DFT results

In the lab, NiSi (Pnma) shows a bulk modulus of 165 GPa (powder, 300 K, synchrotron X-ray diffraction in a diamond anvil cell). At the B3LYP level, orthorhombic NiSi (space group Pnma) shows a bulk modulus of 157 GPa. Measurements on InSb2Se4Br (C2/m) find a volume of 27.35 Å³/atom (293 K, diffraction). According to r2SCAN+D3, InSb2Se4Br (space group C2/m) has a volume per atom of 28 Å3/atom. According to revPBE, gillespite I (BaFeSi$_{4}$O$_{10}$) has a shear modulus of a randomly oriented polycrystal of 25.9 GPa, an orientation-averaged Young's modulus of 69.7 GPa, a Poisson coefficient ν in the isotropic approximation of 0.347, a second-order elastic constant C$_{11}$ of 156 GPa, a second-order elastic constant C$_{12}$ of 68.8 GPa and a second-order elastic constant C$_{13}$ of 46.1 GPa. Experimentally, BiOCl (P4/nmm) has a volume of 18.49 Å³/atom (293 K, diffraction). At the PBEsol level, tetragonal BiOCl (space group P4/nmm) shows a volume per atom of 18 Å3/atom. At the r2SCAN+D4 level, Ca$_{2}$CuO$_{3}$ (space group Immm) shows a bulk modulus of 127 GPa. According to BLYP, B20 PtAl has a volume per atom of 15 Å3/atom. At the HSE06+D3 level, L12 NbRh$_{3}$ shows a second-order elastic constant C$_{33}$ of 515 GPa, a second-order elastic constant C$_{44}$ of 234 GPa and a second-order elastic constant C$_{66}$ of 234 GPa. According to r2SCAN, Pb$_{3}$(B$_{3}$O$_{7}$)(NO$_{3}$) (space group Pnma) has an energy required to separate the solid into free neutral atoms of 5.28 eV per atom. When SrCl2 (Fm-3m) is measured, the electronic permittivity is 2.7 (fluorite, 80 K). At the revPBE level, fluorite-type SrCl2 (space group Fm-3m) shows a high-frequency dielectric constant ε$_{∞}$ of 2.78. According to r2SCAN+rVV10, corrected for spin-orbit coupling, hexagonal MnPtGa (space group P63/mmc) has a ΔH$_{f}$ of -0.6 eV per atom. In experiments on PbO (P4/nmm), a = 3.96 Å (litharge (red, α, B10 type)). At the r2SCAN+D4 level, PbO (space group P4/nmm) shows an a of 3.984 Å and a unit-cell parameter c of 5.121 Å. Experiment gives CaAl2Si2O7(OH)2·H2O (Cmcm) a = 5.85, b = 8.79, c = 13.122 Å (295 K, diffraction, on the paper's own axes). At the r2SCAN+D4 level, CaAl$_{2}$Si$_{2}$O$_{7}$(OH)$_{2}$·H$_{2}$O (space group Cmcm) shows an a of 5.803 Å, a lattice constant b of 8.796 Å and a unit-cell parameter c of 13.107 Å. Measurements on CuAl2O4 (Fd-3m) find a volume of 9.40 Å³/atom (diffraction). At the PET-OMat (a learned potential that was trained on PBE), at its own relaxed structure and not DFT's level, CuAl2O4 (space group Fd-3m) shows a volume per atom of 10 Å3/atom. Measurements on LaRhO3 (Pnma) find a = 3.94 Å (perovskite type, on the paper's own axes). According to vdW-DF2, LaRhO$_{3}$ (space group Pnma) has an a of 5.985 Å, a lattice constant b of 8.100 Å and a unit-cell parameter c of 5.662 Å. Measurements on Ba2GaSe4 (P21/c) find a band gap of 1.63 eV (UV/vis/NIR diffuse reflectance). At the HSEsol level, Ba2GaSe4 (space group P21/c) shows a calculated E$_{g}$ of 1.9 eV. When V3Ga (Pm-3n) is measured, the Debye temperature is 310 K (A15, calorimetric). According to RPBE, A15 V3Ga (space group Pm-3n) has a longitudinal sound speed of 5.67 km s⁻¹, a shear wave velocity of 2.46 km s⁻¹ and a Debye temp. of 337 K. Measurements on LiBa4Ga5Se12 (P-421c) find a volume of 27.35 Å³/atom (93 K, diffraction). According to PBE0, LiBa4Ga5Se12 (space group P-421c) has a volume per atom of 28 Å3/atom. When EuF2 (Fm-3m) is measured, the formation enthalpy is -1188 kJ/mol. According to r2SCAN+D3, EuF$_{2}$ (space group Fm-3m) has a ΔH$_{f}$ of -4.1 eV per atom. At the HSE06 level, thortveitite-type Mn$_{2}$P$_{2}$O$_{7}$ shows a calculated E$_{g}$ of 5.4 eV. Measurements on InNbO4 (P2/c) find a bulk modulus of 179 GPa (powder, synchrotron X-ray diffraction under pressure). At the optB86b-vdW level, InNbO4 (space group P2/c) shows a bulk modulus of 169 GPa. According to B3LYP, La$_{5}$Ge$_{3}$ (space group P6$_{3}$/mcm) has a magnetic moment per atom of 0.0 μ_B/atom. As measured, Hg2SO4 (P2/c) has a = 6.28, b = 4.427, c = 8.367 Å (X-ray diffraction, on the paper's own axes). At the r2SCAN level, Hg$_{2}$SO$_{4}$ (space group P2/c) shows an a of 6.310 Å, a lattice constant b of 4.460 Å, a unit-cell parameter c of 8.417 Å and a unit-cell angle β of 92.28 deg. Measurements on Mg2SiO4 (Pnma) find a = 10.207, b = 5.984, c = 4.754 Å (diffraction, on the paper's own axes). According to r2SCAN+D4, α-Mg$_{2}$SiO$_{4}$ has an a of 10.187 Å, a lattice constant b of 5.965 Å and a unit-cell parameter c of 4.746 Å. Experimentally, UO2 (Fm-3m) has an ordered moment of 1.8 μB (fluorite, for U, 0 K). At the BLYP level, UO$_{2}$ (space group Fm-3m) shows a spin moment of uranium of 1.71 μB.